DFT results

crystal	symmetry	system	theory	remark	result	experimental value
ScAlIn2O6	R3, rhombohedral	uniaxial strain ε = -1.5% along [0001]	PET-OMAD-S (machine-learned potential)	-	strain energy per atom 1.447 meV atom⁻¹; σ_uniaxial (tensile > 0) -2.800 GPa	-
VNi2AlO6	R3, rhombohedral	-	hybrid DFT (HSE06)	-	calculated band gap 1.77 eV	-
La2BiScO6	P4/mmm, tetragonal	-	vdW-DF-C09	-	density of electronic states g(E) within roughly 0.2 eV on either side of the Fermi level 0.404 states/eV per atom	-
Al4N3P	Pm, monoclinic	-	optB88-vdW	-	CBM effective mass 0.25 m_0	-
Sn3Si3C4Ge2	P3m1, trigonal	uniaxial strain ε = -0.5% along [1-100]	rev-vdW-DF2	-	average lateral strain 0.135 %	-
HfMoN2	P-6m2, hexagonal	(0001)-plane biaxial strain: -1.5%	DFT-PBE	-	strain component in the direction normal to (0001) 0.710 %	-
RuMnPtNi	Pmmm, orthorhombic	-	DFT-PBEsol	-	density of electronic states g(E) within roughly 0.2 eV on either side of the Fermi level 1.094 states/eV per atom; ⟨v_F⟩ 3.073 10⁵ m/s; spin polarization ratio near the Fermi energy 33.32 %; max. atomic spin moment m_s 2.769 Bohr magnetons	-
LiNbO3	C2/m	-0.5% biaxial strain in the (001) plane	DFT-PBE	-	CBM effective mass 1.36 m_0	-
SiSn	P-3m1	-	DFT-PBEsol	-	⟨v_F⟩ 4.561 10⁵ m/s	-
Hf2Zr3O10	R-3m, rhombohedral	(11-20)-plane biaxial strain: +3%	SevenNet-l3i5+D3(BJ) (machine-learned potential)	-	strain energy per atom 23.19 meV atom⁻¹; average in-plane stress (tensile positive) 11.26 GPa	-
LaScNiO4	I4mm	-	DFT-PBEsol	-	density of electronic states g(E) within roughly 0.2 eV on either side of the Fermi level 0.259 states/eV per atom; spin polarization ratio near the Fermi energy -61.56 %; max. atomic spin moment m_s 0.323 Bohr magnetons	-
CoCl2	-	sheet, +2% uniaxial strain along a shortest lattice vector	LDA (VWN)+U	-	magnetic moment 1.00 μB per atom	-
NbFeSb half-Heusler	-	-	DFT (r2SCAN)	-	heat of formation -0.27 eV per atom	-
cubic WO3	-	-	DFT (LDA)	-	V/N 13.6 Å^3/atom	WO3 (P21/c): volume = 13.24 Å³/atom (diffraction)
BaCaMn2O6	P4/mmm, tetragonal	-	PET-OMat-S (machine-learned potential)	not the ground state	frequency of the lowest Γ-point optical mode (negative values denote imaginary frequencies) -104.4 cm⁻¹	-
Ge3Si2C	Cm, monoclinic	-	PET-OMAD-S (machine-learned potential)	without LO-TO splitting	ω_max(Γ) 760 cm⁻¹	-
LaYO3	P-3m1	+0.5% biaxial strain in the (10-10) plane	DFT-PBEsol	-	lattice constant c 11.89 Å; crystal density 6.243 g/cc; mean nearest-neighbor separation 2.327 Å; minimum first-shell distance around Y 2.245 Å; longest Y–neighbour distance in the first coordination sphere 2.249 Å; strain component in the direction normal to (10-10) -0.626 %	-
GaAl7N8	Pm, monoclinic	-	PET-OMAD-S+D3(BJ) (machine-learned potential)	-	V/N 10.4 Å^3/atom	-
Sn2Si7C	P1, triclinic	-	DFT (r2SCAN)	-	heat of formation 0.26 eV per atom	-
GaAlAsSb	R3m, rhombohedral	ε_biax = +1.6% in the (0001) plane, all other strains zero	DFT-PBE	-	mean nearest-neighbor separation 2.564 Å; minimum first-shell distance around Ga 2.509 Å; longest Ga–neighbour distance in the first coordination sphere 2.655 Å	-
NiBi2	C2/m, monoclinic	-	DFT-PBEsol	-	density of electronic states g(E) within roughly 0.2 eV on either side of the Fermi level 0.495 states/eV per atom	-
HfWTi2O8	Imm2, orthorhombic	uniaxial strain ε = -0.8% along [010]	DFT-PBEsol	doubtful: the average over energy may be far from the value at the Fermi level itself, and can even change the other way	density of electronic states g(E) within roughly 0.4 eV on either side of the Fermi level 0.476 states/eV per atom; spin polarization ratio near the Fermi energy 28.26 %	-
zinc-blende BN	-	-	MACE-MPA-0 (machine-learned potential)	-	V/N 6.0 Å^3/atom	volume = 5.91 Å³/atom (diffraction)
TlGaPAs	Pmm2, orthorhombic	-	DFT-PBE	-	V/N 26.1 Å^3/atom	-
CuAu-ordered InGaSb2	P-4m2, tetragonal	-	DFT-PBEsol	doubtful: it includes the strain energy of another functional's geometry	ΔE (vs. P3m1 phase) -15.38 meV atom⁻¹	-
K2HgO2	I4/mmm, tetragonal	+1% strain along the [110] axis, no transverse cell relaxation	DFT-PBEsol	without LO-TO splitting	ω_max(Γ) 615 cm⁻¹	-
ilmenite AgBiO3	-	uniaxial strain ε = +3.6% along [0001]	PET-OMat-S (machine-learned potential)	-	V/N 15.7 Å^3/atom	unstrained AgBiO3 (R-3): volume = 14.81 Å³/atom (diffraction)
Cs2SnI6	Fm-3m, cubic	-	PBE+D3	-	V/N 47.4 Å^3/atom	volume = 43.67 Å³/atom (293 K, diffraction)
VSnS2Se2	-	atomically thin sheet, +1.5% in-plane uniaxial strain perpendicular to the shortest lattice vector, other dimensions fixed	DFT-PBE	-	mean nearest-neighbor separation 2.489 Å; thickness excluding van der Waals radii 3.232 Å; minimum first-shell distance around S 2.408 Å; longest S–neighbour distance in the first coordination sphere 2.644 Å	-
BiGaPAs	P3m1, trigonal	-	PET-OMat-S (machine-learned potential)	-	heat of formation 0.00 eV per atom	-
Ge3SiO8	R-3	-3% biaxial strain in the (10-10) plane, other dimensions held	HSE06@PBE	-	calculated smallest direct gap 4.381 eV	-
hexagonal LaBr3	P6_3/m, hexagonal	-	CHGNet 0.3.0 (machine-learned potential)	-	V/N 32.4 Å^3/atom	volume = 30.98 Å³/atom (diffraction)